First-principles data

| Crystal | Symmetry | System | Theory | Remark | Result | experimental value |
|---|---|---|---|---|---|---|
| HfSi₂O₆ | #21 | -0.8% equibiaxial strain in (100) | PBE | - | lattice parameter a 5.281 angstrom; unit cell dimension b 9.864 angstrom; cell length c 5.999 angstrom; density 3.515 g cm⁻³; average nearest-neighbor distance ⟨dNN⟩ 1.671 angstrom; min. Hf–1NN distance 1.950 angstrom | - |
| Mg₂Pd₃O₈ | #186 | +2.25% [1-100]/[0001] shear strain | PBE0@PBE | - | calculated E_gap 3.21 eV | - |
| Ba2TiSnO6 | P4/mmm | +2% uniaxial strain along [001] | rigid-ion Morse (force field) | - | cell volume per atom 13.5 Å³/atom | - |
| Ag₂Ta₂P₃Cl₃ | #38 | - | WC | - | density of states within about 0.2 eV of the Fermi energy 0.524 states/eV per atom | - |
| Mn₂PtPd | #47 | uniaxial strain ∥ [100]: +3.6%, transverse dimensions constant | PBE | - | calculated E_gap 0.00 eV | - |
| B20 NiSi | #198 | under uniaxial strain of +1.2% in the [001] direction | PBEsol | - | density 6.444 g cm⁻³; average nearest-neighbor distance ⟨dNN⟩ 2.344 angstrom; min. Ni–1NN distance 2.344 angstrom; first-shell Ni bond distance (max.) 2.435 angstrom; average transverse strain -0.489 % | unstrained NiSi (B31 (MnP type), Pnma): density = 5.86 g/cm³ |
| BaSrTi₂O₆ | #38 | +1.5% equibiaxial strain in (001) | rigid-ion Morse (force field) | doubtful | energy difference ΔE with respect to the unstrained lattice 5.912 meV atom⁻¹; average in-plane normal stress (+ tensile, − compressive) 4.961 GPa | - |
| hexagonal BaTiO₃ | #194 | - | PBEsol | - | calculated direct band gap 1.813 eV | BaTiO3 (tetragonal, P4mm): smallest direct gap = 3.13 eV (single crystal, 298 K, from k^2 extrapolation, optical absorption edge) |
| W₃Nb₂ | #69 | using the W₃Mo₂ cell parameters | r2SCAN | - | calculated E_gap 0.00 eV | - |
| As2RuFeO6 | R3m | - | PBEsol | doubtful | density 5.190 g cm⁻³; average nearest-neighbor distance ⟨dNN⟩ 1.866 angstrom; lattice parameter a 5.522 angstrom; cell length c 14.64 angstrom; mean bond length between the As site and its 6 nearest neighbours 2.388 angstrom | - |
| Co₄Pb₂O₉F₂ | #12 | - | PBE+U | - | ΔHf -1.30 eV per atom | - |
| K₃SbS₃ | #161 | - | PET-OMAD-S (machine-learned potential) | - | elastic stiffness c44 10.98 GPa; νH 0.239; longitudinal wave speed cL in a polycrystal 3.313 km s⁻¹; polycrystalline transverse sound velocity 1.941 km s⁻¹; Debye temperature derived from elastic moduli 208.9 K | - |
| VMn12Fe10B6 | F-43m | - | PBE | - | cell volume per atom 9.9 Å³/atom | - |
| SrNi₂Ag₃ | #191 | - | PBEsol | - | cell volume per atom 17.9 Å³/atom | - |
| GaN | - | - | HSE06 | - | calculated E_gap 2.95 eV | band gap = 3.4 eV (wurtzite, optical) |
| Pb₃ZnTe₄ | #166 | - | PET-MAD-S 1.6 (machine-learned potential) | - | ΔHf -0.43 eV per atom | - |
| PdPtGeSi | #6 | uniaxial strain ∥ [001]: -3.6%, transverse dimensions constant | r2SCAN | - | average nearest-neighbor distance ⟨dNN⟩ 2.425 angstrom; min. Ge–1NN distance 2.449 angstrom; first-shell Ge bond distance (max.) 2.877 angstrom | - |
| W₂MoO₉ | #65 | under uniaxial strain of +0.8% in the [001] direction | PET-MAD-S 1.6 (machine-learned potential) | - | cell volume per atom 15.0 Å³/atom | - |
| Ag5CuSn2 | Pmm2 | - | MACE-MPA-0 (machine-learned potential) | without LO-TO splitting | maximum zone-center phonon frequency (no LO-TO splitting) 142 1/cm | - |
| Pb₂ZrSnO₆ | #123 | - | r2SCAN | - | effective mass of electrons 0.30 m_0 | - |
| WMo2SnTe8 | - | sheet | LDA | doubtful | electron work function 4.82 eV | - |
| Li₂GeO₃ | #36 | +1% biaxial strain in (010), no Poisson relaxation | rigid-ion Morse (force field) | - | energy difference ΔE with respect to the unstrained lattice 0.882 meV atom⁻¹; average in-plane normal stress (+ tensile, − compressive) 1.258 GPa | - |
| BaCaTi2O6 | P4/mmm | +2.4% biaxial strain in the (110) plane | LDA | - | energy difference ΔE with respect to the unstrained lattice 15.52 meV atom⁻¹; average in-plane normal stress (+ tensile, − compressive) 8.702 GPa | - |
| ReMn₂Si | #225 | - | PBEsol | - | cell volume per atom 11.6 Å³/atom | - |
| rock-salt CaTe | Fm-3m | +2% uniaxial strain along [001] | revPBE | - | calculated direct band gap 2.591 eV | - |
| Sb₄SeTe₅ | #12 | uniaxial strain ∥ [100]: -1.5%, transverse dimensions constant | LDA | - | energy difference ΔE with respect to the unstrained lattice 1.394 meV atom⁻¹; uniaxial normal stress (compression negative) -0.982 GPa | - |
| tetragonal perovskite SrRuO₃ | #140 | - | PBE | - | cell volume per atom 12.4 Å³/atom | SrRuO3 (Pnma): volume = 12.08 Å³/atom (diffraction) |
| SbFeO3 | R3c | +0.5% biaxial strain in the (0001) plane | LDA+U | - | largest local magnetic moment (spin contribution) 4.220 Bohr magnetons | - |
| In2AlP2As | Imm2 | -1% uniaxial strain along [010] | PBEsol | - | lattice parameter a 4.116 angstrom; unit cell dimension b 12.16 angstrom; cell length c 5.838 angstrom; density 4.473 g cm⁻³; average nearest-neighbor distance ⟨dNN⟩ 2.436 angstrom; min. As–1NN distance 2.470 angstrom | - |
| WMoTe₄ | - | two-dimensional crystal, biaxial in-plane strain ε = +2% | Stillinger-Weber (force field) | - | energy difference ΔE with respect to the unstrained lattice 9.191 meV atom⁻¹; mean in-plane stress (σxx + σyy)/2 (negative in compression) 1.928 N/m | - |
| H4InNF4 | I4/mcm | on the lattice of H4GaNF4 | PBE+D3(BJ) | - | calculated direct band gap 4.222 eV | - |
| InGaAl₂P₄ | #156 | +3% equibiaxial strain in (0001) | PBEsol | without LO-TO splitting | maximum zone-center phonon frequency (no LO-TO splitting) 426 1/cm | - |